1. CoPd2Cu4 (R3m): DFT (PBEsol) density 10.13 g/cm³, mean distance to the nearest neighbour 2.545 Å, lattice constant a 2.614 Å, lattice constant c 43.72 Å, mean distance from the Cu site to its 12 nearest neighbours 2.584 Å
2. rocksalt InP, +0.8% strain applied along the [110] axis: r2SCAN meta-GGA density 5.815 g/cm³, mean distance to the nearest neighbour 2.744 Å, shortest distance from In to its first shell of neighbours 2.744 Å, longest distance from In to its first shell of neighbours 2.754 Å, mean transverse strain -0.206 %; vs experiment: unstrained InP (F-43m): density = 4.787 g/cm³ (300 K)
3. β′-CuZn: DFT (PBEsol) density 8.648 g/cm³, mean distance to the nearest neighbour 2.524 Å, lattice constant a 2.914 Å, mean distance from the Zn site to its 8 nearest neighbours 2.524 Å; vs experiment: density = 8.32 g/cm³ (zhanghengite, calculated from X-ray cell), a = 2.95 Å (β' (β-brass), CsCl type, 298 K)
4. Al3Se2S (C2/c): r2SCAN meta-GGA density 3.917 g/cm³, mean distance to the nearest neighbour 2.607 Å, lattice constant a 6.590 Å, lattice constant b 11.34 Å, lattice constant c 6.504 Å, β of the conventional cell 109.0 °
5. RhAgPtAl5 (P3m1): r2SCAN meta-GGA density 7.131 g/cm³, mean distance to the nearest neighbour 2.532 Å, lattice constant a 4.251 Å, lattice constant c 8.046 Å, mean distance from the Pt site to its 14 nearest neighbours 2.848 Å
6. Ir3Pd5 (C2/c): r2SCAN meta-GGA density 15.65 g/cm³, mean distance to the nearest neighbour 2.683 Å, lattice constant a 10.56 Å, lattice constant b 9.483 Å, lattice constant c 5.314 Å, β of the conventional cell 117.9 °
7. InSc4N5 (R-3m): r2SCAN meta-GGA density 5.170 g/cm³, mean distance to the nearest neighbour 2.261 Å, lattice constant a 3.219 Å, lattice constant c 39.15 Å, mean distance from the In site to its 6 nearest neighbours 2.311 Å
8. YCoNiAs2 (P4/nmm): r2SCAN meta-GGA density 7.588 g/cm³, mean distance to the nearest neighbour 2.484 Å, lattice constant a 4.097 Å, lattice constant c 9.291 Å, mean distance from the Y site to its 18 nearest neighbours 3.151 Å
9. Be8HfNb3 (Fmmm): r2SCAN meta-GGA density 6.133 g/cm³, mean distance to the nearest neighbour 2.269 Å, lattice constant a 6.123 Å, lattice constant b 7.359 Å, lattice constant c 12.72 Å, mean distance from the Nb site to its 12 nearest neighbours 2.610 Å
10. Zr2Pt3Pd3 (Pmmm): r2SCAN meta-GGA density 13.97 g/cm³, mean distance to the nearest neighbour 2.826 Å, lattice constant a 4.013 Å, lattice constant b 4.037 Å, lattice constant c 7.973 Å, mean distance from the Zr site to its 12 nearest neighbours 2.837 Å
11. A15 V3Ir (Pm-3n), -1.2% biaxial strain in the (110) plane: r2SCAN meta-GGA density 10.76 g/cm³, mean distance to the nearest neighbour 2.434 Å, shortest distance from V to its first shell of neighbours 2.352 Å, longest distance from V to its first shell of neighbours 2.931 Å, strain normal to the (110) plane 0.999 %
12. YWO4 (I4_1/a): r2SCAN meta-GGA density 7.469 g/cm³, mean distance to the nearest neighbour 1.936 Å, lattice constant a 5.226 Å, lattice constant c 10.97 Å, mean distance from the Y site to its 8 nearest neighbours 2.361 Å
13. Sr2Ga2Bi (Cmmm): r2SCAN meta-GGA density 5.907 g/cm³, mean distance to the nearest neighbour 2.967 Å, lattice constant a 4.311 Å, lattice constant b 14.92 Å, lattice constant c 4.578 Å, mean distance from the Ga site to its 9 nearest neighbours 3.160 Å
14. Mg3LiCu2 (P4/mmm): r2SCAN meta-GGA density 3.438 g/cm³, mean distance to the nearest neighbour 2.748 Å, lattice constant a 3.145 Å, mean distance from the Cu site to its 14 nearest neighbours 2.916 Å
15. LaSnO2Br (Cm): DFT (PBEsol) density 6.005 g/cm³, mean distance to the nearest neighbour 2.462 Å, lattice constant a 12.81 Å, lattice constant b 5.677 Å, lattice constant c 10.51 Å, β of the conventional cell 126.6 °
16. Ru7Ga3 (C2/m): DFT (PBEsol) density 11.21 g/cm³, mean distance to the nearest neighbour 2.538 Å, lattice constant a 12.45 Å, lattice constant b 4.329 Å, lattice constant c 5.191 Å, β of the conventional cell 104.0 °
17. Li2RuBr6 (R-3): r2SCAN+rVV10 density 4.507 g/cm³, mean distance to the nearest neighbour 2.531 Å, lattice constant a 6.495 Å, lattice constant c 17.98 Å, mean distance from the Li site to its 6 nearest neighbours 2.667 Å
18. TiMoFe2As4 (Pm): r2SCAN meta-GGA density 7.238 g/cm³, mean distance to the nearest neighbour 2.461 Å, lattice constant a 5.870 Å, lattice constant b 3.440 Å, lattice constant c 6.308 Å, β of the conventional cell 90.28 °
19. YNiLi (Pmma): r2SCAN meta-GGA density 4.063 g/cm³, mean distance to the nearest neighbour 2.670 Å, lattice constant a 4.039 Å, lattice constant b 3.608 Å
20. URh2Si2 (I4/mmm): DFT (PBEsol) density 10.58 g/cm³, mean distance to the nearest neighbour 2.494 Å, lattice constant a 3.960 Å, lattice constant c 10.01 Å, mean distance from the Si site to its 5 nearest neighbours 2.378 Å; vs experiment: a = 4.01, c = 10 Å (diffraction)
21. Tl3Bi3Te5Se (Cm): r2SCAN meta-GGA density 7.689 g/cm³, mean distance to the nearest neighbour 3.146 Å, lattice constant a 7.700 Å, lattice constant b 13.33 Å, lattice constant c 8.630 Å, β of the conventional cell 107.4 °
22. CsUAgS3 (Cmcm): DFT (PBEsol) density 6.052 g/cm³, mean distance to the nearest neighbour 2.669 Å, lattice constant a 4.040 Å, lattice constant b 15.15 Å, lattice constant c 10.31 Å, mean distance from the S site to its first shell of neighbours 2.616 Å; vs experiment: a = 4.098, b = 15.168, c = 10.505 Å (153 K, diffraction, on the paper's own axes)
23. CrFe3N4 (Pc): DFT (PBEsol) density 6.121 g/cm³, mean distance to the nearest neighbour 1.812 Å, lattice constant a 5.206 Å, lattice constant b 5.929 Å, lattice constant c 5.186 Å, β of the conventional cell 110.9 °
24. Ti4C2AsSe (P-6m2): r2SCAN meta-GGA density 5.729 g/cm³, mean distance to the nearest neighbour 2.287 Å, lattice constant a 3.242 Å, lattice constant c 11.76 Å, mean distance from the Ti site to its 3 nearest neighbours 2.179 Å
25. NbNi2Si (Fm-3m): r2SCAN meta-GGA density 7.868 g/cm³, mean distance to the nearest neighbour 2.537 Å, lattice constant a 5.860 Å, mean distance from the Ni site to its 8 nearest neighbours 2.537 Å
26. Cu2CoSe3 (Pmmn): r2SCAN meta-GGA density 6.707 g/cm³, mean distance to the nearest neighbour 2.414 Å, lattice constant a 5.081 Å, lattice constant b 11.45 Å, lattice constant c 3.599 Å, mean distance from the Se site to its 4 nearest neighbours 2.462 Å
27. FeIn4 (Im-3m): r2SCAN meta-GGA density 7.599 g/cm³, mean distance to the nearest neighbour 2.634 Å, lattice constant a 6.083 Å, mean distance from the Fe site to its 8 nearest neighbours 2.634 Å
28. V3W2 (R-3m): r2SCAN meta-GGA density 12.07 g/cm³, mean distance to the nearest neighbour 2.634 Å, lattice constant a 4.301 Å, lattice constant c 13.41 Å, mean distance from the W site to its 8 nearest neighbours 2.646 Å
29. Cd2Hg5S7 (R3m): r2SCAN meta-GGA density 6.630 g/cm³, mean distance to the nearest neighbour 2.562 Å, lattice constant a 4.192 Å, lattice constant c 71.70 Å, mean distance from the Hg site to its 4 nearest neighbours 2.570 Å
30. Cu3ScAl2Se6 (C2): HSE06+D3 density 4.728 g/cm³, mean distance to the nearest neighbour 2.448 Å, lattice constant a 12.34 Å, lattice constant b 5.714 Å, lattice constant c 7.930 Å, β of the conventional cell 106.5 °
31. Nd2CoO4 (I4/mmm): DFT (PBEsol) density 7.794 g/cm³, mean distance to the nearest neighbour 2.119 Å, lattice constant a 3.820 Å, mean distance from the Co site to its 4 nearest neighbours 1.910 Å
32. MnAl6Pb2 (P-62m): r2SCAN meta-GGA density 5.886 g/cm³, mean distance to the nearest neighbour 2.561 Å, lattice constant a 7.351 Å, lattice constant c 3.805 Å, mean distance from the Pb site to its 9 nearest neighbours 3.065 Å